Simulation summary

crystal & space group & system & method & remark & result & expt. \\
\hline
AuNiS2 & R-3m & - & PBEsol & - & bulk modulus B 108 GPa & - \\
Ca1 Co2 Pb1 Si1 & I4mm, #107 & - & HSE06 & without LO-TO splitting & top zone-centre optical mode 415 1/cm & - \\
Al1 In1 P1 Sb1 & Pmm2, #25 & same cell size and shape as InGaPSb & evGW@r2SCAN & - & calculated E_g^dir 1.093 eV & - \\
Al2 P1 Sb1 & R3m, #160 & -4.5% equibiaxial strain in (10-10), other strain components zero & CAM-B3LYP & - & calculated band gap 3.28 eV & - \\
Mn1 Pb1 & P213, #198 & - & MS1 & - & net magnetic moment μ 2.01 μB per atom & - \\
Cd3 Mg2 Se4 Te2 Zn1 & Cm, #8 & - & r2SCAN+rVV10 & - & cell volume per atom 28.7 Å³ per atom & - \\
cubic CdSe & F-43m, #216 & uniaxially strained by -3% along [110] & HSE06 & - & calculated E_g^dir 1.379 eV; elastic strain energy 3.908 meV/atom; σ (uniaxial, tension positive) -1.449 GPa & unstrained CdSe (zincblende, F-43m): band gap = 1.7 eV (300 K) \\
Ni1 Pt3 Ta6 & Amm2, #38 & (100) biaxial strain, ε = -1.5% & PET-OMat-S (machine-learned potential) & - & cell volume per atom 16.5 Å³ per atom & - \\
Al3 C2 N1 Ti6 & Cm, #8 & (010) biaxial strain, ε = +2.4% & MACE-MPA-0 (machine-learned potential) & - & lowest zone-centre optic mode frequency (negative when imaginary) 143.2 1/cm & - \\
Cu1 Hf1 Ru1 Sc1 & F-43m, #216 & - & PBEsol & without LO-TO splitting & top zone-centre optical mode 241 1/cm & - \\
Cu1 Ir1 Ni1 & I4mm, #107 & under 7.5 GPa pressure & PBEsol & - & DOS near E_F (about ±0.2 eV) 1.260 states/eV per atom; mean magnitude of the group velocity on the Fermi surface 2.713 10⁵ m/s & - \\
S5 Se3 Sn4 & Pm, #6 & - & r2SCAN+D3(BJ)-ATM+SOC & - & calculated band gap 1.14 eV & SnS1.25Se0.75 (alloy, P-3m1): optical gap = 1.71 eV (300 K, piezoreflectance) \\
Au1 La2 Ni2 & Immm, #71 & - & r²SCAN & doubtful: two programs disagree under PBEsol & b lattice parameter 5.727 angstrom & - \\
IrPtRu2Ni4Si4 & I4mm & - & r²SCAN & doubtful: the cell and its end members may not have kept one structure & PtRuNi2Si2–IrRuNi2Si2 mixing energy (P4mm endmembers as reference) -3.536 meV/atom & - \\
Cr1 Ni5 & F-43m, #216 & - & r²SCAN & not the ground state & calculated band gap 0.00 eV & - \\
Al1 Ti1 W1 & I4mm, #107 & - & LDA & - & cell volume per atom 15.2 Å³ per atom & - \\
Ge2 Mg1 Pt1 Sr1 & I-4m2, #119 & (001) biaxial strain, ε = +2.25% & r²SCAN & - & lowest zone-centre optic mode frequency (negative when imaginary) 59.44 1/cm & - \\
C6 Hf1 Ta5 & P-3m1, #164 & - & HSE06 & doubtful: it includes the strain energy of another functional's geometry & heat of formation -0.82 eV per atom & - \\
ilmenite-type NiTiO3 & - & uniaxially strained by -0.5% along [0001] & B3LYP & not the ground state & lowest zone-centre optic mode frequency (negative when imaginary) 184.0 1/cm & - \\
Al1 Cu2 S4 Tl1 & I-42m, #121 & - & PET-OMat-S (machine-learned potential) & - & elastic modulus C44 38.10 GPa; isotropic Poisson ratio (VRH) 0.318; longitudinal acoustic velocity (polycrystalline average) 4.564 km s⁻¹; S-wave velocity of the polycrystalline material 2.360 km s⁻¹; θ_D from elastic constants 286.6 K & - \\
Al2 As4 B3 Sb1 & R3m, #160 & - & r²SCAN & without LO-TO splitting & top zone-centre optical mode 664 1/cm & - \\
B2 Cd1 O6 Ti1 & R-3, #148 & - & GAM & - & directionally averaged hole effective mass (harmonic mean) 1.209 m_e & - \\
Mg4ZnSe2Te3 & R3m & - & PBEsol & - & directionally averaged hole effective mass (harmonic mean) 0.430 m_e; shear modulus (VRH average) 13.37 GPa; Hill-averaged Young's modulus 36.20 GPa; elastic modulus C11 61.36 GPa; elastic modulus C12 30.43 GPa & - \\
Mo4 Nb1 Ta1 & Cmm2, #35 & - & r2SCAN+D3(BJ)-ATM+SOC & - & cell volume per atom 16.2 Å³ per atom & - \\